- LaZn₃ (Cmcm, no. 63): r2SCAN (remark: metallic, and in good metals electrons carry most of the heat) Pugh ratio (K/G) 2.50, P-wave velocity VP 3.74 km s⁻¹, transverse sound velocity 1.91 km s⁻¹, average speed of sound 2.14 km s⁻¹, TD 234 K, lower limit of lattice thermal conductivity 0.57 W/(m·K)
- La₃Co₄Zn₂ (C2/m, no. 12): r2SCAN (remark: metallic, and in good metals electrons carry most of the heat) Pugh ratio (K/G) 4.11, P-wave velocity VP 3.58 km s⁻¹, transverse sound velocity 1.53 km s⁻¹, average speed of sound 1.73 km s⁻¹, TD 190 K, lower limit of lattice thermal conductivity 0.50 W/(m·K)
- Ca₂CoPtO₆ (P1̄, no. 2): r2SCAN+U Pugh ratio (K/G) 3.29, P-wave velocity VP 6.11 km s⁻¹, transverse sound velocity 2.84 km s⁻¹, average speed of sound 3.20 km s⁻¹, TD 424 K, lower limit of lattice thermal conductivity 1.3 W/(m·K)
- Sr₂ZrNbO₆ (P4/mmm, no. 123): r2SCAN (remark: metallic, and in good metals electrons carry most of the heat) Pugh ratio (K/G) 1.93, P-wave velocity VP 7.34 km s⁻¹, transverse sound velocity 4.06 km s⁻¹, average speed of sound 4.52 km s⁻¹, TD 562 K, lower limit of lattice thermal conductivity 1.5 W/(m·K)
- Mg₂Sc₃CrS₈ (R3̄m, no. 166): r2SCAN Pugh ratio (K/G) 2.61, P-wave velocity VP 6.48 km s⁻¹, transverse sound velocity 3.26 km s⁻¹, average speed of sound 3.66 km s⁻¹, TD 395 K, lower limit of lattice thermal conductivity 0.95 W/(m·K)
- SrCaZnSbAs (Cmc2₁, no. 36): r2SCAN+rVV10 Pugh ratio (K/G) 1.74, P-wave velocity VP 4.17 km s⁻¹, transverse sound velocity 2.38 km s⁻¹, average speed of sound 2.64 km s⁻¹, TD 260 K, lower limit of lattice thermal conductivity 0.54 W/(m·K)
- TiFe₂Ir (F4̄3m, no. 216): r2SCAN (remark: metallic, and in good metals electrons carry most of the heat) Pugh ratio (K/G) 2.40, P-wave velocity VP 5.34 km s⁻¹, transverse sound velocity 2.76 km s⁻¹, average speed of sound 3.09 km s⁻¹, TD 388 K, lower limit of lattice thermal conductivity 1.1 W/(m·K)
- LaCoF7 (P21/c): r2SCAN+U Pugh ratio (K/G) 1.82, P-wave velocity VP 4.16 km s⁻¹, transverse sound velocity 2.34 km s⁻¹, average speed of sound 2.60 km s⁻¹, TD 320 K, lower limit of lattice thermal conductivity 0.84 W/(m·K)
- Ca₂Pd₂As (Immm, no. 71): r2SCAN (remark: metallic, and in good metals electrons carry most of the heat) Pugh ratio (K/G) 2.54, P-wave velocity VP 4.50 km s⁻¹, transverse sound velocity 2.29 km s⁻¹, average speed of sound 2.57 km s⁻¹, TD 277 K, lower limit of lattice thermal conductivity 0.67 W/(m·K)
- ThOs2B2 (Fddd): r2SCAN (remark: metallic, and in good metals electrons carry most of the heat) Pugh ratio (K/G) 3.62, P-wave velocity VP 4.69 km s⁻¹, transverse sound velocity 2.11 km s⁻¹, average speed of sound 2.38 km s⁻¹, TD 286 K, lower limit of lattice thermal conductivity 0.81 W/(m·K)
- LaMgCuIn (F4̄3m, no. 216): r2SCAN (remark: metallic, and in good metals electrons carry most of the heat) Pugh ratio (K/G) 2.82, P-wave velocity VP 3.76 km s⁻¹, transverse sound velocity 1.84 km s⁻¹, average speed of sound 2.07 km s⁻¹, TD 215 K, lower limit of lattice thermal conductivity 0.50 W/(m·K)
- cristobalite silicon(IV) oxide (P4₁2₁2, no. 92): r2SCAN Pugh ratio (K/G) 0.35, P-wave velocity VP 5.56 km s⁻¹, transverse sound velocity 4.29 km s⁻¹, average speed of sound 4.58 km s⁻¹, TD 561 K, lower limit of lattice thermal conductivity 1.3 W/(m·K); vs experiment: Debye temperature = 475 K (cristobalite, low-temperature limit); SiO2 (C2/c): mean speed of sound = 5.042 km/s (measured elastic constants); SiO2 (amorphous): longitudinal speed of sound = 5.9 km/s, transverse speed of sound = 3.76 km/s